Computed values

Within r²SCAN, an As-for-Te substitution (next to 3 Cd and 3 Mg) in Mg4CdSeTe4 in R-3m, #166 (substitution level 1/12) is found to have a lattice constant a of 4.122 Å, a lattice constant c of 51.22 Å, a mean distance from the doped site to its 6 nearest neighbours of 2.768 Å and a change in volume per atom of -1.633 %.
Within r²SCAN, a neutral Zn vacancy (site 1 of 2) in CdZnTe2 in P1 (32-atom cell, from the pure elements) is found to have a formation energy of 2.72 eV.
the (1 1 0) chalcopyrite magnesium silicon nitride surface in I-42d, #122 (4.9 Å slab) was studied in TPSS (remark: doubtful: it includes the strain energy of another functional's geometry), where its surface energy equals 2.10 J/m2.
the (1 1 1) alpha-germanium surface (hydrogen-terminated film, 9.9 Å thick) was studied in GGA-PBEsol, where its calculated smallest direct gap equals 0.449 eV.
the (1 1 0) NaCl-type hafnium carbide surface (19.4 Å slab) was studied in GGA-PBE, where its work function equals 3.53 eV. Measurements on HfC (Fm-3m) find a work function of 3.47 eV (298 K).
Within GGA-PBEsol, a two-dimensional (2D) nanosheet of HfTiSe4 (hafnium titanium selenide) in C2/m, #12 (2-layer stack) (remark: doubtful) is found to have a density of states within about 0.2 eV of the Fermi level of 0.175 states/eV per atom.
Cd3SSe2 in I-4m2 was studied in GGA-PBEsol (remark: doubtful: it includes the strain energy of another functional's geometry), where its formation energy equals -0.57 eV/atom.
Within PET-OMat-S (machine-learned potential), CdPbSeTe in R3m, #160 is found to have a shear modulus (Hill average) of 15.59 GPa, a Young's modulus (Hill average) of 41.97 GPa, an elastic constant C11 of 67.91 GPa, an elastic constant C12 of 36.17 GPa, an elastic constant C13 of 34.42 GPa and an elastic constant C33 of 63.07 GPa.
Within rVV10, Nb2MoWS4Se4 in Pm is found to have a formation energy of -0.84 eV/atom.
HfZr3O8 in I-42m was studied in MACE-MPA-0+D3(BJ) (machine-learned potential), where its volume equals 11.4 Å³/atom.
A two-dimensional (2D) nanosheet of TiCrS4 (titanium chromium sulfide) in P2/m, #10 (1-layer) was studied in rev-vdW-DF2, where its cleavage energy equals 0.42 J/m2.
B substituting for Si (site 1 of 3) in CSi5 in C2/m (10% B) was studied in GGA-PBEsol, where its density of states within about 0.4 eV of the Fermi level equals 0.148 states/eV per atom.
GaAlInSc2N5 in Imm2, #44 was studied in r²SCAN (remark: doubtful: it includes the strain energy of another functional's geometry), where its formation energy equals -1.12 eV/atom.
the (11-20) SnGeSeTe surface in R3m, #160 (4.2 Å slab) was studied in GGA-PBE, where its ionization potential equals 4.87 eV.
The (1 0 1) facet of CuO (cupric oxide) in P42/mmc, #131 (7.6 Å slab) was studied in SevenNet-0 (machine-learned potential), where its surface energy equals 0.60 J/m2.
Within PBE+D3(BJ), the (0 1 0) Sb4SeTe5 surface in Cm, #8 (8.5 Å slab) is found to have an ionization potential of 4.84 eV.
Within r²SCAN+D3(BJ), a sheet of 1T-TaS2 in P-3m1 (1 layer) is found to have a work function of 5.11 eV. Experiment gives TaS2 (P-3m1) a work function of 5.2 eV.
Within GGA-PBE, the (1 0 0) facet of IrCo2Ni intermetallic in P21/m, #11 (10.3 Å slab) is found to have a surface energy of 2.52 J/m2.
Within GFN1-xTB (tight binding), NbSi3C4 in P3m1, #156 is found to have a density of states within about 0.4 eV of the Fermi level of 0.448 states/eV per atom.
The (100) surface of Ba2PdO3 in Immm (9.7 Å film) was studied in GGA-PBEsol, where its density of states within about 0.2 eV of the Fermi level equals 0.281 states/eV per atom.
MgCdTe2 in P3m1 was studied in GGA-PBEsol, where its highest zone-centre vibration of the computed cell equals 246.1 cm⁻¹.
Te substituting for As in Al2AsSb in P3m1 (1 in 9) was studied in GGA-PBE, where its lattice constant a equals 4.264 Å, its lattice constant c equals 6.925 Å, its mean distance from the doped site to its 4 nearest neighbours equals 2.785 Å and its change in volume per atom equals 2.009 %.
the (11-20) Ga2NP surface in P3m1, #156 (5.3 Å slab) was studied in GGA-PBEsol (remark: doubtful: it includes the strain energy of another functional's geometry), where its surface energy equals 0.81 J/m2.
Within r²SCAN, Bi substituting for Ge in Si6C5Ge in P1 (1 in 4) is found to have a density of states within about 0.4 eV of the Fermi level of 0.072 states/eV per atom.
Within AM05, Ba2ZrPbO6 (barium zirconium lead oxide) in P4/mmm, #123 is found to have a calculated band gap of 0.57 eV.
Within HSE06@PBE, the (11-20) SnPbSTe surface in R3m, #160 (6.6 Å slab) is found to have an ionization potential of 4.69 eV.
Hg3AuSO in Pmm2, #25 was studied in rSCAN (remark: doubtful: it includes the strain energy of another functional's geometry), where its formation energy equals -0.04 eV/atom.
A neutral Ga vacancy in GaAlN2 (gallium aluminum nitride) in P3m1, #156 (supercell of 36 atoms) was studied in GGA-PBE, where its largest spin moment on one atom equals 0.603 μB.
Neutral Nb on the Ge site in A15 niobium-germanium (supercell of 32 atoms) was studied in GGA-PBE, where its density of states within about 0.4 eV of the Fermi level equals 0.936 states/eV per atom.
Within r²SCAN+D4, a sheet of LiOH in P4/nmm (3 layers) is found to have an ionization potential of 5.23 eV.
SrPbHfTiO6 in Pmmm was studied in MACE-MPA-0 (machine-learned potential), where its formation energy equals -2.98 eV/atom.
the (1 1 0) zincblende aluminum arsenide surface in F-43m, #216 (14.1 Å slab) was studied in GGA-PBE, where its ionization potential equals 5.19 eV. As measured, AlAs (F-43m) has an ionisation energy of 6 eV.